First-principles data

[HSE06] hexagonal Na₂AgAuTe₂ (P6̄m2, no. 187): density of states within about 0.2 eV of the Fermi level = 0.021 states/eV per atom, shear modulus (Hill average) = 11.29 GPa, Young's modulus (Hill average) = 30.20 GPa, elastic constant C11 = 88.83 GPa, elastic constant C12 = 59.12 GPa, elastic constant C13 = 10.89 GPa
[PBEsol] tetragonal AgSc₄AlSe₈ (P4̄2m, no. 111), +2.4% [100] uniaxial strain, lateral dimensions fixed: energy relative to the unstrained cell = 1.348 meV/atom, uniaxial stress, positive in tension = 0.720 GPa
[PET-OMat-S (machine-learned potential)] trigonal Pt₂Mg₃ (P3̄m1, no. 164) (remark: without LO-TO splitting): highest zone-center phonon frequency = 296 cm⁻¹
[r2SCAN] orthorhombic NbAg₂ (Immm, no. 71), lattice parameters set to NbPt₂ values: transverse speed of sound in a polycrystal = 2.341 km/s, elastic Debye temperature = 313.1 K
[HSE06] orthorhombic MoGe (Pnma, no. 62): computed band gap = 0.0 eV
[vdW-DF-cx] trigonal Ca₆SO₂I₆ (P3̄1m, no. 162): computed band gap = 2.0 eV
[WC] triclinic ordered AgTe₀.₂₅Se₀.₂₅S₁.₅ (P1, no. 1): computed band gap = 1.2 eV
[MACE-MPA-0 (machine-learned potential)] tetragonal AgHgCdSiS₄ (I4̄, no. 82) (remark: doubtful: it relaxed to a cell whose proportions differ from the given one's by over 8%): shear modulus (Hill average) = 4.26 GPa, Young's modulus (Hill average) = 12.27 GPa, elastic constant C11 = 52.47 GPa, elastic constant C12 = 34.67 GPa, elastic constant C13 = 30.77 GPa, elastic constant C33 = 33.04 GPa
[PBEsol] monoclinic ZrGe₃O₈ (C2/m, no. 12): mean electron effective mass = 0.31 electron masses
[PET-OMat-S (machine-learned potential)] trigonal IrRu₄Ag₃ (P3m1, no. 156): bulk modulus = 178 GPa
[PBEsol0] trigonal InMgTiCl₆ (P312, no. 149), lattice parameters set to InCdTiCl₆ values: net magnetic moment = 0.1 μB per atom
[GFN1-xTB (tight binding)] orthorhombic ZrMo₃S₈ (Imm2, no. 44), -1% equibiaxial strain in (010) (remark: doubtful: it relaxed to a cell whose proportions differ from the given one's by over 8%): volume = 18 Å³ per atom
[PBEsol] orthorhombic CoPdNi₃ (Imm2, no. 44), uniaxially strained by +1.2% along [001]: density of states within about 0.2 eV of the Fermi level = 1.375 states/eV per atom, spin polarisation near the Fermi level = -76.57 %, largest spin moment on one atom = 1.804 μB, energy relative to the unstrained cell = 1.067 meV/atom, uniaxial stress, positive in tension = 2.482 GPa
[PBEsol] rhombohedral KNbO3 (R3m), +2% biaxial strain in the (10-10) plane: volume = 13 Å³ per atom [measured: unstrained KNbO3 (P4mm): volume 12.98 Å³/atom (diffraction)]
[MACE-MPA-0 (machine-learned potential)] Hg2Cd2S3Se (Pmm2): lowest optical phonon at the zone centre (negative if imaginary) = 26.01 cm⁻¹
[WC] MnCu2Ga (F-43m): computed band gap = 0.0 eV